First-principles data

Formula & Space group & Case & experimental value & Theory & Remark & Result \\
\hline
Li$_{4}$Nb$_{4}$SO$_{7}$ & Cm, no. 8 & - & - & r²SCAN & - & lattice constant a 22.43 Å; lattice constant b 2.960 Å; lattice constant c 5.114 Å; density 5.433 g/cm³; mean distance to the nearest neighbour 2.100 Å; β of the conventional cell 101.9 ° \\
ScZrP$_{2}$ & R$\bar{3}$m, no. 166 & - & - & N12 & - & volume 17 Å³ per atom \\
ordered Ta$_{1.5}$Nb$_{0.5}$SnS$_{6}$ & P1, no. 1 & - & - & MACE-MPA-0 (machine-learned potential) & - & volume 24 Å³ per atom \\
HfNiGa & P$\bar{6}$2m, no. 189 & under biaxial strain of +1.5% in the (0001) plane & - & PBEsol & - & volume 15 Å³ per atom \\
MoNiAg2Al6 & Amm2 & at 9 GPa & - & r²SCAN & - & lattice constant a 4.378 Å; lattice constant b 4.352 Å; lattice constant c 14.70 Å; density 6.311 g/cm³; mean distance to the nearest neighbour 2.549 Å; shortest distance from Ni to its first shell of neighbours 2.428 Å \\
Lu$_{2}$C$_{2}$N$_{4}$O & C2/c, no. 15 & - & - & HSE06 & - & calculated smallest direct gap 5.151 eV \\
Hg$_{3}$HfSe$_{2}$Br$_{6}$ & P2$_{1}$/c, no. 14 & under +3.38% shear between [100] and [010] & - & r²SCAN & - & calculated smallest direct gap 2.479 eV \\
BaCoRh$_{4}$P$_{2}$ & Immm, no. 71 & - & - & PBEsol & - & density 9.096 g/cm³; mean distance to the nearest neighbour 2.376 Å; lattice constant a 3.812 Å; lattice constant b 6.775 Å; lattice constant c 9.470 Å; mean distance from the Ba site to its 24 nearest neighbours 3.448 Å \\
BaPbHgO$_{2}$Cl$_{2}$ & Cm, no. 8 & - & - & WC & - & calculated smallest direct gap 2.811 eV \\
Fe$_{13}$Co$_{2}$ & C2/m, no. 12 & - & - & PET-OMat-S (machine-learned potential) & without LO-TO splitting & highest zone-center phonon frequency 301 cm⁻¹ \\
strontium peroxide (SrO$_{2}$) & C2/c, no. 15 & under +1.5% shear between [010] and [001] & - & GLLB-SC & doubtful: the differences between the cells may be largely numerical noise or rounding & mean electron effective mass 1.36 electron masses \\
SnO2 & Pnma & - & SnO2 (P42/mnm): band gap 3.6 eV (300 K, optical) & HSE06 & - & calculated band gap 2.7 eV \\
InAl3P2SbAs & Cm & -1% biaxial strain in the (100) plane & - & r²SCAN & - & volume 24 Å³ per atom \\
AuInTe2 & I-42d & - & - & PBEsol & - & bulk modulus 50 GPa \\
HfZr3Co4Ni4In4 & P-43m & - & - & LAK & - & density of states within about 0.4 eV of the Fermi level 0.229 states/eV per atom; spin polarisation near the Fermi level 53.63 %; largest spin moment on one atom 1.662 μB \\
NpPt & Cmcm, no. 63 & +3% equibiaxial strain in (001), other strain components zero & - & LDA & - & net magnetic moment 1.9 μB per atom \\
cubic manganese dihydride (MnH2) & No. 225 & - & - & PBEsol+SOC & - & net magnetic moment 0.8 μB per atom \\
Mo$_{3}$CAs & Cmcm, no. 63 & under biaxial strain of +1% in the (001) plane & - & PBEsol & - & calculated band gap 0.0 eV \\
Sr$_{2}$ZrTaO$_{6}$ & Fm$\bar{3}$m, no. 225 & -1.5% strain along [110], no Poisson relaxation & - & OFR2 & - & density of states within about 0.2 eV of the Fermi level 0.193 states/eV per atom \\
C8H9NSe & P-1 & -0.75% biaxial strain in the (001) plane & - & HSEsol & doubtful & hole mass (harmonic mean over directions) 1.569 m_e \\
CoCu$_{11}$ & C2/m, no. 12 & - & - & HSE06 & - & formation energy 0.0 eV per atom \\
Fe$_{3}$PbTe$_{2}$ & P6$_{3}$/mmc, no. 194 & - & - & HSE06 & - & density of states within about 0.4 eV of the Fermi level 0.253 states/eV per atom; spin polarisation near the Fermi level -30.31 %; largest spin moment on one atom 3.255 μB \\
tin carbide (SnC) & P6$_{3}$/mmc, no. 194 & - & - & r2SCAN+rVV10 & - & density 5.260 g/cm³; mean distance to the nearest neighbour 2.063 Å; lattice constant a 3.573 Å; lattice constant c 7.465 Å; mean distance from the Sn site to its 3 nearest neighbours 2.063 Å \\
Yb2CN2O2 & P-3m1 & - & - & r²SCAN & - & volume 13 Å³ per atom \\